Simulation summary

zinc germanium dinitride in P3m1 by revPBE+D3(BJ) → E$_{form}$ 0.00 eV atom⁻¹
gallium mononitride in P6$_3$/mmc by DFT-PBE → calculated band gap E$_g$ 1.41 eV [experiment: GaN (2H, P63mc): band gap = 3.39 eV (direct)]
AuBiO$_2$ in P4mm by PBE+D3(BJ) → E$_{form}$ -0.35 eV atom⁻¹
Ruddlesden-Popper O$_4$Sr$_2$Zr by CHGNet 0.3.0 (machine-learned potential) (remark: without LO-TO splitting) → highest phonon wavenumber at q = 0 (without LO–TO splitting) 544 cm-1
HoB2 in P6/mmm, -2% biaxial strain in the (0001) plane by DFT (r2SCAN) → net magnetization 1.33 μB per atom [experiment: HoB2 (P6/mmm): net moment = 3 μB/atom (in a field of 5 T, at 2 K, by magnetisation, on a single crystal)]
As$_2$CaMn$_2$ in P$\bar{3}$m1, +1% biaxial strain in the (0001) plane by SevenNet-0 (machine-learned potential) → E$_{strain}$ 0.819 meV/atom, ⟨σ$_∥$⟩ (tension positive) 0.669 GPa
Fe$_2$Ni$_5$ in Immm by DFT-PBE → net magnetization 1.22 μB per atom
EuSn$_3$ in P4/mmm by DFT (LDA) → net magnetization 0.00 μB per atom
ordered PtS$_{0.5}$Se$_{1.5}$ in Pm by PBE+D3(BJ) → volume 19.2 Å³ per atom
HfN in F-43m, +2.4% biaxial strain in the (001) plane by DFT-PBE → N(E) within ~0.2 eV of E$_F$ 0.334 states/eV per atom, Fermi velocity averaged over the Fermi surface 7.268 10⁵ m/s, E$_{strain}$ 15.64 meV/atom, ⟨σ$_∥$⟩ (tension positive) 6.941 GPa
CuPt-ordered In$_{0.5}$Ga$_{0.5}$Sb, +2% uniaxial strain along [11-20] by DFT (r2SCAN) (remark: doubtful: it includes the strain energy of another functional's geometry) → E$_{strain}$ 1.347 meV/atom
w-BN in P63mc by PET-OMAD-S (machine-learned potential) (remark: doubtful: it includes the strain energy of another functional's geometry) → relative energy vs. the P63/mmc polymorph -15.91 meV/atom